| Compound | Space group | System | Theory | Result | lab value |
|---|---|---|---|---|---|
| Cd3 Mg1 S2 Se2 | P3m1 | - | GGA-PBEsol | unit cell dimension a 4.198 angstrom; c-axis length 13.62 angstrom | - |
| Al5 W3 | Pmmm | Cd dopant on an Al site (CdAl) (site 3 of 4), 10% Cd doping | r²SCAN | unit cell dimension a 3.792 angstrom; unit-cell edge length b 4.147 angstrom; c-axis length 7.886 angstrom; avg. dopant–NN distance (12 neighbors) 2.851 angstrom; change in cell volume per atom 3.159 % | - |
| Fe1 N2 V1 | P-4m2 | - | GGA-PBEsol | unit cell dimension a 3.059 angstrom; c-axis length 4.220 angstrom | - |
| inverse spinel Cd2SnO4 | Imma | Sb substituting for Cd (4-fold site), 1 in 8 | GGA-PBE | unit cell dimension a 6.732 angstrom; unit-cell edge length b 6.554 angstrom; c-axis length 9.499 angstrom; avg. dopant–NN distance (4 neighbors) 2.200 angstrom; change in cell volume per atom 2.061 % | - |
| Br1 P1 Ti2 | P-6m2 | ε_biaxial = +2%, strain plane (0001) in the ordered-cell basis | GGA-PBE | unit cell dimension a 3.415 angstrom; c-axis length 6.980 angstrom | - |
| Sn3Si5 | P1 | As substituting for Si (site 4 of 5), 1 in 20 | GGA-PBEsol | unit cell dimension a 4.111 angstrom; unit-cell edge length b 7.199 angstrom; c-axis length 7.196 angstrom; avg. dopant–NN distance (4 neighbors) 2.620 angstrom; change in cell volume per atom 0.709 % | - |
| ordered Sn0.375Ge0.625 | P3m1 | In dopant on a Sn site (InSn) (site 1 of 3), 1/12 substitution | GGA-PBEsol | unit cell dimension a 4.236 angstrom; c-axis length 13.93 angstrom; avg. dopant–NN distance (4 neighbors) 2.594 angstrom; change in cell volume per atom -0.249 % | - |
| HfGeO4 | Cmmm | - | GGA-PBE | unit cell dimension a 6.564 angstrom; unit-cell edge length b 6.700 angstrom; c-axis length 3.073 angstrom | - |
| Ga2 S2 Te1 | I41md | - | GGA-PBEsol | unit cell dimension a 7.083 angstrom; c-axis length 10.16 angstrom | - |
| Al8 C3 Si3 | Cm | - | GGA-PBE | unit cell dimension a 18.90 angstrom; unit-cell edge length b 3.157 angstrom; c-axis length 7.516 angstrom; mass density 2.502 g/cm³; nearest-neighbor distance averaged over all atoms 2.153 angstrom; lattice angle β of the conventional cell 95.81 degrees | - |
| Al3PAs2 | P3m1 | Sn substituting for Al (next to 3 As and 1 P), 16.7% Sn | GGA-PBEsol | unit cell dimension a 3.979 angstrom; c-axis length 10.12 angstrom; avg. dopant–NN distance (4 neighbors) 2.674 angstrom; change in cell volume per atom 4.746 % | - |
| Ge2 Ni2 Y1 | I4/mmm | - | GGA-PBE | unit cell dimension a 4.073 angstrom; c-axis length 9.816 angstrom; mass density 7.170 g/cm³; nearest-neighbor distance averaged over all atoms 2.516 angstrom; minimum nearest-neighbour distance 2.358 angstrom | a = 4.043, c = 9.763 Å (CeAl2Ga2 type) |
| In3PAsSb | Imm2 | - | r²SCAN | unit cell dimension a 4.386 angstrom; unit-cell edge length b 4.387 angstrom; c-axis length 18.49 angstrom; mass density 5.341 g/cm³; nearest-neighbor distance averaged over all atoms 2.652 angstrom; minimum nearest-neighbour distance 2.601 angstrom | - |
| In4P3As | Cm | - | r²SCAN | unit cell dimension a 15.61 angstrom; unit-cell edge length b 4.204 angstrom; c-axis length 7.277 angstrom; mass density 4.931 g/cm³; nearest-neighbor distance averaged over all atoms 2.567 angstrom; lattice angle β of the conventional cell 117.8 degrees | - |
| Fe3Pt3Pd2Ni4 | Pmm2 | Mn substituting for Ni (site 4 of 4), 25% Mn | GGA-PBE | unit cell dimension a 3.763 angstrom; unit-cell edge length b 3.801 angstrom; c-axis length 11.31 angstrom; avg. dopant–NN distance (12 neighbors) 2.703 angstrom; change in cell volume per atom 1.740 % | - |
| delafossite AgAlO2 | R-3m | - | r²SCAN | unit cell dimension a 2.879 angstrom; c-axis length 18.38 angstrom | a = 2.89, c = 18.27 Å |
| Co1 Ge1 Ru1 Si1 | P21 | - | GGA-PBEsol | unit cell dimension a 4.628 angstrom; unit-cell edge length b 4.612 angstrom; c-axis length 4.690 angstrom; mass density 8.649 g/cm³; nearest-neighbor distance averaged over all atoms 2.357 angstrom; lattice angle β of the conventional cell 90.37 degrees | - |
| ordered PbSe0.5Te0.5 | Pm | Sb dopant on a Pb site (SbPb) (site 1 of 6), 1/12 substitution | r²SCAN | unit cell dimension a 7.777 angstrom; unit-cell edge length b 4.518 angstrom; c-axis length 10.97 angstrom; avg. dopant–NN distance (6 neighbors) 3.053 angstrom; change in cell volume per atom -0.338 % | - |
| AlBN2 | P-4m2 | - | GGA-PBEsol | unit cell dimension a 2.796 angstrom; c-axis length 4.128 angstrom | - |
| ordered InTe0.5Se0.5 | R3m | - | PBE+D3(BJ) | unit cell dimension a 4.174 angstrom; c-axis length 25.37 angstrom; mass density 5.678 g/cm³; nearest-neighbor distance averaged over all atoms 2.747 angstrom; average layer-to-layer distance 8.456 angstrom | - |
| Hf1 O4 Sn1 | P-3m1 | - | PBE+D3(BJ) | unit cell dimension a 3.224 angstrom; c-axis length 9.195 angstrom | - |
| Hf3S4Se2 | P-3m1 | P substituting for Se, 1 in 8 | PBE+D3(BJ) | unit cell dimension a 3.634 angstrom; c-axis length 17.42 angstrom; avg. dopant–NN distance (3 neighbors) 2.558 angstrom; change in cell volume per atom -1.430 % | - |
| CdZn2O3 | P3m1 | - | GGA-PBEsol | unit cell dimension a 3.309 angstrom; c-axis length 16.68 angstrom | - |
| corundum V2O3 | R-3c | - | GGA-PBEsol | unit cell dimension a 4.775 angstrom; c-axis length 14.23 angstrom; mass density 5.315 g/cm³; nearest-neighbor distance averaged over all atoms 1.947 angstrom; minimum nearest-neighbour distance 1.947 angstrom | a = 4.952, c = 14.002 Å (diffraction), density 4.87 g/cm³ (293 K) |
| C1 Hf1 N1 Ti1 | R3m | - | GGA-PBE | unit cell dimension a 3.155 angstrom; c-axis length 15.39 angstrom | - |
| phenacite-type germanium nitride | - | - | GGA-PBE | unit cell dimension a 8.121 angstrom; c-axis length 3.111 angstrom | a = 8.028, c = 3.077 Å (β) |
| C2 Nb1 Si1 | R3m | B dopant on a Si site (BSi), 1/7 substitution | GGA-PBEsol | unit cell dimension a 3.160 angstrom; c-axis length 16.43 angstrom; avg. dopant–NN distance (4 neighbors) 1.756 angstrom; change in cell volume per atom -2.430 % | - |
| Al1 Nb1 | Cmmm | - | GGA-PBEsol | unit cell dimension a 3.999 angstrom; unit-cell edge length b 12.87 angstrom; c-axis length 3.831 angstrom; mass density 6.060 g/cm³; nearest-neighbor distance averaged over all atoms 2.769 angstrom; minimum nearest-neighbour distance 2.769 angstrom | - |
| TaMoN2 | P3m1 | C substituting for N (site 4 of 4), 25% C | GGA-PBE | unit cell dimension a 2.920 angstrom; c-axis length 11.56 angstrom; avg. dopant–NN distance (6 neighbors) 2.211 angstrom; change in cell volume per atom 1.361 % | - |
| HfPtSi | Pnma | - | GGA-PBEsol | unit cell dimension a 6.540 angstrom; unit-cell edge length b 3.873 angstrom; c-axis length 7.504 angstrom; mass density 14.04 g/cm³; nearest-neighbor distance averaged over all atoms 2.554 angstrom; minimum nearest-neighbour distance 2.467 angstrom | a = 6.55, b = 3.881, c = 7.505 Å (quoted from experiment, on the paper's own axes) |
| antimony sulfobromide | Pnma | - | PBE+D3(BJ) | unit cell dimension a 8.181 angstrom; unit-cell edge length b 3.930 angstrom; c-axis length 9.724 angstrom | a = 8.2, b = 3.95, c = 9.7 Å (diffraction, on the paper's own axes) |
| thallium(I) oxide | R-3m | - | r2SCAN+rVV10 | unit cell dimension a 3.504 angstrom; c-axis length 38.27 angstrom; mass density 10.40 g/cm³; nearest-neighbor distance averaged over all atoms 2.524 angstrom; average layer-to-layer distance 6.378 angstrom | a = 3.516, c = 37.84 Å (anti-CdI2 polytype, rhombohedral), density 10.36 g/cm³ (rhombohedral) |